CuPt-ordered InGaSb2 (space group R3m)
functional: GGA-PBE
mean atomic volume: 33 Å³/atom

B2 RuAl
functional: WC
mean atomic volume: 13 Å³/atom
lab value: volume 13.39 Å³/atom (diffraction)

CoNiSi2 (space group Pmn21, No. 31), -1% isotropic strain within the (001) plane
functional: LDA
mean atomic volume: 11 Å³/atom

cubic AgTaO3
functional: GGA-PBEsol
mean atomic volume: 12 Å³/atom
lab value: AgTaO3 (R3c): volume 12.10 Å³/atom (diffraction)